Calculated properties

Task: estimate the PBEsol result for a neutral Th vacancy (site 2 of 2) in ThGa in Pnma (32-atom cell).
Answer: DOS near EF (about ±0.4 eV) 0.908 states/eV per atom

Q: What does PBE give for hexagonal ZrO in P-62m?
A: The volume per atom is 13.0 Å³/atom.
As measured, ZrO (Fm-3m) has a volume of 12.33 Å³/atom (diffraction).

Task: estimate the r2SCAN result for a (11-20)-oriented surface of InGaP2 in No. 156 (8.0 Å film).
Answer: surface energy per unit area 0.64 J/m2

Task: estimate the PBE result for a (11-20)-oriented surface of Si2CGe in No. 160 (3.6 Å film).
Answer: mean nearest-neighbour distance 1.949 Å, slab thickness between the outermost nuclei 2.743 Å and closest atom–atom distance 1.818 Å

Task: estimate the LDA result for a sheet of W2S3Se in Pm (1 layer).
Answer: EA 4.04 eV

Task: estimate the PBEsol result for Hg2SeS in No. 115.
Answer: volume per atom 27.1 Å³/atom

Task: estimate the r2SCAN result for a (10-10)-oriented surface of InSn in No. 194 (8.0 Å film).
Answer: WF 4.27 eV

Q: What does PBE give for Ti2HfSnS8 in No. 21?
A: The Hf–neighbour distance averaged over the 6 closest atoms is 2.519 Å.

Q: What does PET-MAD-S 1.6 (machine-learned potential) give for GaAl7As4Sb4 in Cm?
A: The Hill shear modulus is 33.33 GPa, the Young's modulus E in the Hill approximation is 84.14 GPa, the VRH Poisson's ratio is 0.262 and the hardness (Vickers, empirical estimate) is 5.033 GPa.

Q: What does PBE+D3(BJ) give for Se-site Te in NaCl-type CaSe (1 in 16) (remark: doubtful: it includes the strain energy of another functional's geometry)?
A: The substitution energy E_sub is 1.01 eV.

Q: What does PBE+D4 give for AgAu3As4O12 in C2 (remark: doubtful: it includes the strain energy of another functional's geometry)?
A: The heat of formation is -0.51 eV/atom.

Task: estimate the AM05 result for a (0001)-oriented surface of D019 Zr3Al (10.0 Å film).
Answer: surface energy per unit area 1.96 J/m2

Q: What does mBJ give for chalcopyrite AgInS2?
A: The computed widest DOS gap near the Fermi level EF is 1.495 eV and the computed energy separation between the highest filled and lowest empty states is 1.495 eV.
In experiments on AgInS2 (I-42d), the band gap is 1.87 eV (chalcopyrite, 300 K).

Q: What does PBE give for a (110)-oriented surface of MnNiAl2 in No. 123 (9.9 Å film)?
A: The mean nearest-neighbour distance is 2.484 Å, the slab thickness between the outermost nuclei is 8.121 Å and the closest atom–atom distance is 2.421 Å.

Task: estimate the PBEsol result for ScZnInO4 in No. 160.
Answer: computed widest DOS gap near the Fermi level EF 1.834 eV and computed energy separation between the highest filled and lowest empty states 1.834 eV

Task: estimate the r2SCAN result for a neutral K vacancy in K2GeF6 in No. 147 (27-atom cell).
Answer: avg. 1NN radial relaxation around the defect (+ outward, − inward) 0.041 Å and maximum host-atom displacement 0.143 Å

Q: What does r2SCAN give for HfTiVMoO8 in No. 3 (remark: doubtful: it includes the strain energy of another functional's geometry)?
A: The heat of formation is -2.92 eV/atom.

Task: estimate the HSEsol result for P substituting for S (next to 2 Cd and 4 Mg) in MgCdS2 in P4/mmm (1 in 16).
Answer: computed energy separation between the highest filled and lowest empty states 0.000 eV

Task: estimate the PET-OMat-S (machine-learned potential) result for La3LuO6 in No. 156.
Answer: volume per atom 15.6 Å³/atom

Task: estimate the PBE result for MoFeP in No. 62 (remark: doubtful: it includes the strain energy of another functional's geometry).
Answer: heat of formation -0.54 eV/atom

Task: estimate the r2SCAN+rVV10 result for the (11-20) surface of MoP in P-6m2 (4.8 Å film) (remark: doubtful: it includes the strain energy of another functional's geometry).
Answer: surface energy per unit area 2.61 J/m2

Q: What does r2SCAN give for a (110)-oriented surface of TiCo2Hg in No. 225 (8.6 Å film)?
A: The WF is 4.58 eV.

Q: What does PBEsol give for LiH2OBr in No. 63?
A: The low-frequency dielectric constant is 9.1.

Task: estimate the HSE06@PBE result for the (010) surface of InGaN2 in Pmc21 (5.8 Å film).
Answer: EA 4.17 eV